Calculated properties

| compound | space group | system | measured | functional | V/N [Å³ per atom] |
|---|---|---|---|---|---|
| Bi<sub>5</sub>SbWO<sub>12</sub> | P1 | - | - | DFT-PBEsol | 15 |
| ScHfIrRh | F-43m | - | - | DFT-PBEsol | 17 |
| Mg<sub>2</sub>AgSb | Fm-3m | - | - | DFT-r2SCAN | 21 |
| zinc blende BeS | F-43m | - | - | DFT-PBEsol | 14 |
| TaZr<sub>2</sub>CN<sub>2</sub> | I4mm | - | - | PET-OMAD-S (machine-learned potential) | 12 |
| P2S3 | Pmn21 | - | - | r²SCAN+D3(BJ) | 25 |
| SnGeO<sub>4</sub> | I-4m2 | - | - | DFT-PBEsol | 12 |
| ε-Co<sub>3</sub>N | - | +0.75% uniaxial strain along [0001] | - | MACE-MPA-0 (machine-learned potential) | 9 |
| PbCl4 | I-42m | - | PbCl4 (C2/c): volume = 30.40 Å³/atom (150 K, diffraction) | r²SCAN+D3(BJ) | 31 |
| Cs<sub>4</sub>AuHCl<sub>2</sub> | P2/m | +0.5% uniaxial strain along [010] | - | PET-MAD-S 1.6 (machine-learned potential) | 42 |
| Ca2HfZrSbP3 | Pm | -1% biaxial strain in the (001) plane | - | DFT-PBEsol | 22 |
| BiSbSe<sub>3</sub> | P2<sub>1</sub>/m | - | - | DFT-HSE06 | 31 |